Task: estimate the r²SCAN result for A-type Y2O3 (space group P-3m1).
Answer: volume per atom 13.5 Å^3/atom
As measured, Y2O3 (Ia-3) has a volume of 14.81 Å³/atom (diffraction).

Task: estimate the r²SCAN+D3(BJ) result for ScInB2N4 (space group #121).
Answer: volume per atom 9.6 Å^3/atom

Q: What does PBEsol give for NiPtCo4 (space group #191) (under 9 GPa)?
A: The volume per atom is 11.0 Å^3/atom.

Q: What does rigid-ion Morse (force field) give for Ruddlesden-Popper dibarium stannate (space group #139) (-1% axial strain in the [001] direction)?
A: The volume per atom is 16.3 Å^3/atom.
In the lab, unstrained Ba2SnO4 (I4/mmm) shows a volume of 16.17 Å³/atom (diffraction).